formula & space group & case & method & result & experimental value \\
\hline
ordered In0.5Ga0.5N & P3m1, No. 156 & pressure: 6 GPa & revPBE & calculated band gap 0.42 eV & In0.5Ga0.5N (alloy, wurtzite, P63mc): band gap = 1.75 eV (film, 295 K, optical absorption) \\
Hg6S5Se & C2/m, No. 12 & - & DFT (PBE) & mean distance from the Hg site to its 6 nearest neighbours 2.811 Å & - \\
PbSe (lead selenide) & - & 2D sheet & PW91 & calculated band gap 1.29 eV & - \\
Th-Pd-Au compound Th2PdAu3 & P-6m2, No. 187 & - & DFT (r2SCAN) & formation energy -0.78 eV/atom & - \\
NbHfSrBaO6 & P4/nmm, No. 129 & - & MACE-MPA-0 (machine-learned potential) & volume 14.3 Å³/atom & - \\
ordered Si1.5Ge0.5C & P3m1, No. 156 & - & DFT (LDA) & volume 12.8 Å³/atom & - \\
ordered W0.5Mo0.5Se2 & P-6m2, No. 187 & cell parameters taken from WMoS4 & r2SCAN+rVV10 & calculated band gap 0.68 eV & W0.5Mo0.5Se2 (monolayer, P63/mmc): optical gap = 1.57 eV (monolayer, 300 K, photoluminescence) \\
Cd2PI & P3m1, No. 156 & +1% strain applied along the [11-20] axis & hybrid DFT (HSE06) & calculated band gap 0.72 eV & - \\